DFT results

- CdZnSe2 (P3m1), Te substituting for Se (next to 3 Cd and 1 Zn), 1 in 18: SevenNet-0 (machine-learned potential) substitutional energy 0.57 eV
- WSSe (Cm), two-dimensional (2D) nanosheet, 2 layers thick: HSE06@PBE calculated Eg^dir 2.039 eV; vs expt.: WSSe (alloy, P63/mmc): optical gap 1.77 eV (1 layer, micro-photoluminescence peak)
- TiNbRu2 (P4/mmm), (110)-oriented surface, 4.3 Å thick film: DFT-PBE surface formation energy 2.14 J/m2
- ordered InGa0.5Al0.5O3 (R3), substitutional Zn impurity at the Al site, 1/4 substitution: DFT-PBE a-axis length 5.300 Å, lattice parameter c 14.02 Å, mean dopant–neighbour distance over the 6 closest atoms 2.116 Å, change in average atomic volume 1.401 %
- RuTe2, (010) film, about 13 Å thick, with S for the outermost Te: DFT-PBE IP 4.81 eV
- NaAlTe2 (Amm2), substitutional As impurity at the Te site (4-fold site), 1/18 substitution: PBE+D3(BJ) density of states within about 0.4 eV of the Fermi energy 0.342 states/eV per atom
- NiO2 (I4/m), (110)-oriented surface, 13.3 Å thick film: DFT-PBEsol surface formation energy 0.79 J/m2
- zinc-blende AlAs (F-43m), (110)-oriented surface, 14.2 Å thick film: DFT-PBE conduction band minimum below the vacuum level 4.44 eV; vs expt.: AlAs (zincblende, F-43m): electron affinity 3.5 eV (298 K)
- TiSiC2 (P63mc), (11-20)-oriented surface, 8.1 Å thick film: DFT-PBEsol conduction band minimum below the vacuum level 3.72 eV
- theta-TaN, (11-20)-oriented surface, 5.9 Å thick film: PET-OMAD-S (machine-learned potential) surface formation energy 3.02 J/m2
- Na2TaNbO6 (P4/m): DFT-PBEsol electron band mass 0.41 m0
- Ga3AsSb2 (P3m1), +3% biaxial epitaxial strain on (0001), i.e. {111} referred to the cubic parent cell: DFT (r2SCAN) (remark: doubtful) density of states within about 0.4 eV of the Fermi energy 0.036 states/eV per atom
- SrCl2 (Pnnm), (100) surface, 6.6 Å film: DFT-PBEsol conduction band minimum below the vacuum level 2.37 eV
- ordered Hf0.25Zr0.75SnS2Se2, two-dimensional (2D) nanosheet: DFT-PBE average nearest-neighbor distance ⟨dNN⟩ 2.589 Å, thickness d from the bottommost to the topmost atom 3.290 Å, a-axis length 13.24 Å, cell parameter along the b axis 14.92 Å, average nearest-neighbor distance around Hf (CN = 6) 2.640 Å, average nearest-neighbor distance around Zr (CN = 6) 2.656 Å
- NiAg2Al3 (P4/mmm): DFT (LDA) (remark: doubtful: it includes the strain energy of another functional's geometry) formation energy from the elements -0.25 eV per atom
- Li2BiSbO6 (R3): SevenNet-l3i5 (machine-learned potential) volume per atom 12.4 Å³/atom
- 4H-Ge (P63/mmc), (0001)-oriented surface, 13.4 Å film with H-terminated surfaces: HSEsol IP 4.67 eV
- hcp Al (P63/mmc), (10-10)-oriented surface, 14.8 Å thick film: PW91 (remark: doubtful: it includes the strain energy of another functional's geometry) surface formation energy 0.76 J/m2; vs expt.: Al (Fm-3m): mean surface energy 1.14 J/m² (at 23-32% of melting temperature, possibly oxidized surface, void annealing)
- WSiC2 (P3m1), (11-20)-oriented surface, 4.6 Å thick film: DFT-PBEsol surface formation energy 2.24 J/m2
- ordered Mg0.5Zn0.5O (P3m1), (11-20)-oriented surface, 6.5 Å thick film: BLYP (remark: doubtful: it includes the strain energy of another functional's geometry) surface formation energy 1.04 J/m2
- AlGaHfMoO8 (Cm): DFT-PBEsol (remark: doubtful) hole effective mass (harmonic mean over directions) 6.130 m0
- Ti2NbN3 (I4/mmm), Sn substituting for Nb, 1 in 5: DFT-PBEsol a-axis length 3.045 Å, lattice parameter c 12.80 Å, mean dopant–neighbour distance over the 6 closest atoms 2.132 Å, change in average atomic volume 1.567 %
- C (Fd-3m), (110)-oriented surface, 5.1 Å film with H-terminated surfaces: DFT-PBE slab thickness between the outermost non-H nuclei 3.741 Å, closest contact distance among atoms other than hydrogen 1.524 Å
- MnCo2O6 (C2/m), sheet, 1 layer: PBE+D3(BJ) average nearest-neighbor distance ⟨dNN⟩ 1.884 Å, thickness d from the bottommost to the topmost atom 1.944 Å, a-axis length 2.842 Å, cell parameter along the b axis 14.68 Å
- epsilon-GaSe, two-dimensional (2D) nanosheet, 2 layers thick: HSE06@PBE conduction band minimum below the vacuum level 3.62 eV; vs expt.: GaSe (phase not stated): electron affinity 3.35 eV
- HfSe2, Bi substituting for Hf in a sheet, 1 in 12: DFT-PBE (remark: doubtful: the k-mesh, or the interpolation on it, may be too coarse) workfunction 5.69 eV
- TiWGe2Si2 (F222): DFT-PBEsol a-axis length 4.730 Å, cell parameter along the b axis 8.357 Å, lattice parameter c 8.698 Å, density 8.367 g/cm^3, average nearest-neighbor distance ⟨dNN⟩ 2.554 Å, min. internuclear distance 2.535 Å
- BiSbBr6 (R3): PBE+D3(BJ) electron band mass 0.67 m0
- greenockite (CdS): DFT (r2SCAN) a-axis length 4.164 Å, lattice parameter c 6.766 Å; vs expt.: a = 4.136, c = 6.713 Å (hexagonal)
- La3ScO6 (Amm2), substitutional F impurity at the O site (next to 5 La, 2 O and 1 Sc), 8.33% F doping: DFT (r2SCAN) total spin magnetic moment of the cell 1 μB, highest spin magnetic moment among all atomic sites 0.161 μB
- Sn4C3Ge (R3m), (11-20)-oriented surface, 5.7 Å thick film: DFT (r2SCAN) (remark: doubtful) density of states within about 0.2 eV of the Fermi energy 0.172 states/eV per atom
- NiCuAl (P3m1), neutral Ni on the Al site, 27-site supercell: DFT-PBEsol (remark: doubtful: the average over energy may be far from the value at the Fermi level itself, and can even change the other way) density of states within about 0.4 eV of the Fermi energy 0.617 states/eV per atom